When antiperovskite Ca<sub>3</sub>SnO (#221) is calculated with PBEsol (remark: doubtful), the lowest optical phonon at the zone centre (negative if imaginary) is 115.3 cm⁻¹.
We ran rev-vdW-DF2 on rhombohedral GaTe (#160) and found that its volume is 31 Å³/atom. Experimentally, GaTe (C2/m) has a volume of 29.94 Å³/atom (diffraction).
We ran PET-OMat-S (machine-learned potential) on tetragonal Cu<sub>3</sub>AsSe<sub>4</sub> (#121) and found that its volume is 22 Å³/atom.
When TiSiO4 (P2) is calculated with LDA+U, the calculated smallest direct gap is 3.923 eV.
When tetragonal Ba<sub>2</sub>PbSnO<sub>6</sub> (#123) is calculated with PBE, the formation energy is -1.9 eV/atom.
When trigonal ordered AlTe<sub>0.25</sub>Se<sub>0.25</sub>S<sub>0.5</sub> (#156) (+1% uniaxial strain along [11-20]) is calculated with LDA (remark: doubtful: the gap is so narrow that the bands may be inverted), the mean electron effective mass is 0.62 m_e.
We ran rev-vdW-DF2 on trigonal ordered W<sub>0.25</sub>Mo<sub>0.75</sub>Se<sub>0.25</sub>Te<sub>1.75</sub> (#156) (+1.5% uniaxial strain along [11-20]) and found that its volume is 25 Å³/atom.
We ran PBEsol on monoclinic ordered CuIn<sub>0.75</sub>Ga<sub>0.25</sub>O<sub>2</sub> (#10) (+1% uniaxial strain along [100]) and found that its energy relative to the unstrained cell is 0.500 meV/atom and its uniaxial stress, positive in tension is 1.417 GPa.
We ran PBEsol on tetragonal ScTaO<sub>4</sub> (#115) (on the lattice of YTaO4) and found that its hole mass (harmonic mean over directions) is 1.528 m_e.
We ran MS2 on cubic ordered Sn<sub>0.125</sub>Si<sub>0.875</sub> (#215) (+0.5% biaxial strain in the (001) plane) and found that its volume is 22 Å³/atom.
We ran r²SCAN on 4H-ZnS (P63mc) and found that its lattice constant a is 3.810 Å, its lattice constant c is 12.47 Å, its density is 4.130 g/cm³ and its mean distance to the nearest neighbour is 2.334 Å. In experiments on it, a = 3.806, c = 12.44 Å (4H). In experiments on ZnS (phase not stated), the density is 4.088 g/cm³ (single crystal, 300 K).
When rhombohedral NaAuC<sub>2</sub>N<sub>2</sub> (#148) (at 2.5 GPa) is calculated with PBEsol, the volume is 15 Å³/atom.
We ran PBE+U on hexagonal Cs<sub>3</sub>MgCo<sub>2</sub>F<sub>9</sub> (#194) and found that its formation energy is -2.9 eV/atom.
When orthorhombic Fe<sub>2</sub>Co<sub>2</sub>PdNi<sub>3</sub> (#25) is calculated with PET-OMat-S (machine-learned potential) (remark: without LO-TO splitting), the highest zone-center phonon frequency is 267 cm-1.
We ran LDA on NiSi3P4 (I-42m) and found that its volume is 17 Å³/atom. Experiment gives NiSi3P4 (I-42m) a volume of 17.22 Å³/atom (diffraction).
We ran PBEsol on VMoN2 (P-6m2) and found that its density of states within about 0.2 eV of the Fermi level is 0.523 states/eV per atom.
We ran SevenNet-l3i5 (machine-learned potential) on rhombohedral Bi<sub>2</sub>AlFeO<sub>6</sub> (#146) and found that its volume is 12 Å³/atom.
When trigonal Sn<sub>3</sub>SSe<sub>2</sub> (#164) (on the lattice of Pb3SSe2) is calculated with PBE, the calculated band gap is 0.0 eV.
We ran PBEsol on tetragonal ordered Hg<sub>0.25</sub>Zn<sub>0.75</sub>S (#115) (-2.4% biaxial strain in the (001) plane) (remark: without LO-TO splitting) and found that its highest zone-center phonon frequency is 333 cm-1.
We ran PBEsol on trigonal Ti<sub>2</sub>PbCN<sub>2</sub> (#156) and found that its volume is 12 Å³/atom.
When tetragonal LiPd<sub>4</sub>PBi<sub>2</sub> (#123) is calculated with MACE-MPA-0 (machine-learned potential), the formation energy is -0.3 eV/atom.
When CuMnSb (I-4m2) is calculated with rev-vdW-DF2, the largest spin moment on one atom is 3.871 μB. As measured, CuMnSb (cubic, F-43m) has an ordered moment of 3.9 μB (for Mn, 4.2 K).
We ran PBE on Au2BiSbTe4 (Cc) and found that its formation energy is -0.1 eV/atom.
We ran PBE0@PBE on a sheet of GaSe and found that its calculated band gap is 3.7 eV.
When 2H-SiC (#186) (at 10 GPa) is calculated with PBE, the lowest optical phonon at the zone centre (negative if imaginary) is 255.6 cm⁻¹ and the mean electronic relative permittivity is 6.967. In experiments on SiC (2H, P63mc) at ambient pressure, the electronic permittivity is 6.84 (along c).
We ran r²SCAN on rhombohedral WSeTe (#160) (remark: doubtful: it includes the strain energy of another functional's geometry) and found that its formation energy is -0.3 eV/atom.
When rhombohedral AgCu<sub>3</sub>Ni<sub>2</sub>Sn<sub>2</sub> (#160) (at 10 GPa) is calculated with PBE, the density of states within about 0.2 eV of the Fermi level is 0.381 states/eV per atom.
We ran r²SCAN on tetragonal HfV<sub>2</sub>SnO<sub>8</sub> (#121) and found that its net magnetic moment is 0.2 μB/atom.
When LaYAl2O6 (I-42m) (-2% biaxial strain in the (001) plane) is calculated with PBE, the volume is 11 Å³/atom.
We ran HSE06 on cubic CuAlCr<sub>4</sub>S<sub>8</sub> (#216) and found that its net magnetic moment is 0.9 μB/atom.
We ran PBE on trigonal GeSi<sub>5</sub> (#156) and found that its volume is 21 Å³/atom.
We ran PBE+D3(BJ) on LiBiGe2O6 (P4/mmm) (at 12 GPa) and found that its calculated band gap is 1.0 eV.